DFT results

Q: What does vdW-DF2 give for HfAg in P4/nmm?
A: The energy of formation is -0.08 eV per atom.

Task: estimate the r²SCAN result for Sn3Y5 in P63/mcm.
Answer: energy of formation -0.87 eV per atom
Measurements on it find a formation enthalpy of -582.4 kJ/mol (calorimetry).

Task: estimate the MACE-MPA-0 (a learned potential that was trained on PBE), at its own relaxed structure and not DFT's result for monoclinic CuF2 in P21/c.
Answer: energy of formation -1.48 eV per atom
When it is measured, the formation enthalpy is -531 kJ/mol, or -1.83 eV/atom (298 K).

Task: estimate the rev-vdW-DF2 result for ZrCl3 in P63/mcm.
Answer: energy of formation -1.94 eV per atom
In the lab, ZrCl3 (phase not stated) shows a formation enthalpy of -179 kcal/mol (single crystal, 298.15 K).

Q: What does PET-OMat (a learned potential that was trained on PBE), at its own relaxed structure and not DFT's give for cervantite (SbO2)?
A: The energy of formation is -1.36 eV per atom.
Experimentally, SbO2 (Pna21) has a formation enthalpy of -908 kJ/mol for Sb2O4, or -1.57 eV/atom (orthorhombic).

Q: What does revTPSS give for alpha-Ta2SrO6?
A: The energy of formation is -3.01 eV per atom.

Task: estimate the B3LYP result for Cr2O3 in R-3c.
Answer: energy of formation -2.48 eV per atom
Experimentally, it has a formation enthalpy of -1128.4 kJ/mol, or -2.339 eV/atom (hexagonal, 298 K).

Q: What does SCAN give for cubic TaKO3?
A: The energy of formation is -2.92 eV per atom.
In experiments on it, the formation enthalpy is -1408 kJ/mol (perovskite, powder, calorimetry).

Task: estimate the BLYP result for CoB in Pnma.
Answer: energy of formation -0.24 eV per atom

Q: What does revPBE+D3 give for H4B2O4 in P21/c?
A: The energy of formation is -1.30 eV per atom.
In experiments on H4B2O4 (phase not stated), the formation enthalpy is -1410 kJ/mol (single crystal, 298.15 K, solution reaction calorimetry).

Q: What does rev-vdW-DF2 give for CeOs4P12 in Im-3?
A: The energy of formation is -0.65 eV per atom.

Q: What does HSE give for InMnCu2 in Fm-3m?
A: The energy of formation is -0.12 eV per atom.

Task: estimate the r²SCAN result for spinel Fe2MnO4.
Answer: energy of formation -1.80 eV per atom
In the lab, it shows a formation enthalpy of -1226.3 kJ/mol, or -1.8157 eV/atom (298 K).

Q: What does vdW-DF3-opt2 give for W5B21 in P63/m?
A: The energy of formation is -0.22 eV per atom.

Task: estimate the HSEsol result for SrAl2O4 in P21.
Answer: energy of formation -3.23 eV per atom
Experimentally, SrAl2O4 (P21) has a formation enthalpy of -2340.5 kJ/mol, or -3.4654 eV/atom (298 K).

Task: estimate the PBE+D3 result for cerussite (PbCO3) in Pnma (remark: D3 may have made this false).
Answer: energy of formation -1.44 eV per atom
In experiments on it, the formation enthalpy is -700 kJ/mol (cerussite, 298 K).